First-principles data

## (10-10) MgTlY surface (space group P-62m, No. 189), 6.5 Å thick
PBEsol results
γ_surf: 1.3 J/m²

## Fe₃O₄ (space group Amm2, No. 38), Fe-site Ni (site 1 of 2), substitution level 1/18
HSE06 results
remark: doubtful: the cells may be in different spin or electronic states, so their differences needn't come from the stated change
density of states N(E) averaged over approximately EF ± 0.4 eV: 0.002 states/eV per atom
largest on-site spin moment: 4.124 μ_B

## HfS₂SeTe₃Zr₂ (space group Cm, No. 8)
rVV10 results
mean bond length at the Zr site for 6-fold coordination: 2.768 Å

## (11-20) Co₆FePd surface (space group P3m1, No. 156), 5.0 Å thick
r²SCAN results
work function: 4.5 eV

## Ta5Cu4Ge4 (space group I4/m), (101) surface, 3.4 Å film
r²SCAN results
mean nearest-neighbour (NN) spacing: 2.491 Å
height difference between the highest and lowest nuclei in the film: 2.909 Å
minimum nearest-neighbour distance: 2.416 Å

## Pd₇Ta (space group C2/m, No. 12), neutral Pd monovacancy (next to 8 Pd and 4 Ta), palladium-rich, 32 atoms/cell
MACE-MPA-0 (machine-learned potential) results
defect formation energy: 1.7 eV

## rock-salt PbSe
MACE-MPA-0 (machine-learned potential) results
cell volume per atom: 30 Å3/atom
experiment: volume 28.71 Å³/atom (diffraction)

## Y3AuZn2 (space group P-3m1)
r2SCAN+SOC results
remark: doubtful: it includes the strain energy of another functional's geometry
formation energy: -0.6 eV/atom

## Sr3PdP4 (space group Immm), (100) surface, 11.5 Å film
r²SCAN results
work function: 3.5 eV

## (010) B₄Ti₃ surface (space group Immm, No. 71), 4.8 Å thick
r²SCAN results
γ_surf: 3.8 J/m²

## (001) Si surface (space group C2/m, No. 12), slab thickness 12.5 Å, H-passivated
rVV10 results
remark: doubtful: it includes the strain energy of another functional's geometry
surface energy γ relative to the bulk crystal and gas-phase H₂: 0.226 J/m²

## Bi₂O₂Te (space group I4/mmm, No. 139), Bi-site Rh, substitution level 1/10
MACE-MPA-0 (machine-learned potential) results
substitution energy: 1.3 eV